MS2 predicts that Cu2ZnSnS4 in I-4 (remark: doubtful: it includes the strain energy of another functional's geometry) has a formation energy of -0.43 eV per atom. Measurements on Cu2ZnSnS4 (I-4) find a formation enthalpy of -468 kJ/mol (at 298 K, by reaction calorimetry from simple sulphides).
PBE predicts that hexagonal PbSiC2 in P6_3mc has a formation energy of 0.84 eV per atom.
PET-MAD-S 1.6 (machine-learned potential) predicts that ScAlB2N4 in P3m1 (2 + 2 superlattice) has a formation energy of -0.95 eV per atom.
MACE-MPA-0 (machine-learned potential) predicts that trigonal ordered CdS0.5Se0.5 in P3m1 has a formation energy of -0.64 eV per atom.